Calculations on AuGe4Ni4PdRh2 (I4mm, no. 107) with PBEsol (remark: without LO-TO splitting) yield a highest-frequency Γ mode without LO–TO splitting of 317 cm⁻¹.
With r2SCAN, we obtain for MoNbV2 (F-43m, no. 216) a resistivity ρ at 300 K of 19 μΩ cm.
Calculations on ordered Cd0.25Hg0.75Te (I-42m, no. 121) with PBEsol+D3(BJ) yield a volume per atom of 34 Å³ per atom.
Calculations on AuPS2 (Pm, no. 6) with rev-vdW-DF2 yield a lowest optical phonon frequency at Γ (imaginary shown as negative) of 92.76 cm⁻¹.
With N12, we obtain for Hg3Ni2Zr (P6/mmm, no. 191) a volume per atom of 18 Å³ per atom.
Calculations on Ba2SeH2 (P-3m1) (at 2 GPa) with r2SCAN yield a volume per atom of 26 Å³ per atom.
With r2SCAN+rVV10, we obtain for Co4PtTi (F-43m, no. 216) (remark: doubtful) a net spin moment of 1.1 μB per atom.
With vdW-DF-cx, we obtain for MgCd4Se5 (R3m) an electron effective mass of 0.08 mₑ.
Calculations on PSi (P-3m1, no. 164) (+0.5% biaxial strain in the (0001) plane) with r2SCAN+D4 yield a volume per atom of 21 Å³ per atom. Experiment gives unstrained PSi (Cmc21) a volume of 20.64 Å³/atom (293 K, diffraction).
With EAM (force field), we obtain for CuW7 (C2/m, no. 12) a G_Hill of 138.4 GPa, a Young's modulus E in the Hill approximation of 352.6 GPa, a Hill-averaged Poisson ratio of 0.274, a longitudinal wave speed cL in a polycrystal of 4.980 km/s, a polycrystalline transverse sound velocity of 2.779 km/s and a θD from the mean sound velocity of 368.4 K.
Calculations on Ag5Ir2 (C2/m, no. 12) with PBEsol yield a theoretical Eg of 0.0 eV.
Calculations on AlIrNbTi (F-43m, no. 216) (on the lattice of NbIrCuAl) with LDA yield a net spin moment of 0.2 μB per atom.
With GFN1-xTB (tight binding), we obtain for AsGa4N3 (P3m1, no. 156) a volume per atom of 16 Å³ per atom.
With HSE06, we obtain for Ag4BaMg2Sr5 (I4/mmm, no. 139) a volume per atom of 34 Å³ per atom.
With SevenNet-l3i5 (machine-learned potential), we obtain for Fe2RuCd3 (P4/mmm) (remark: doubtful: it relaxed to a cell whose proportions differ from the given one's by over 8%; without LO-TO splitting) a highest-frequency Γ mode without LO–TO splitting of 195 cm⁻¹.
With r2SCAN, we obtain for Se5Sn2Sr4Te (C2/m, no. 12) an electron effective mass of 0.28 mₑ.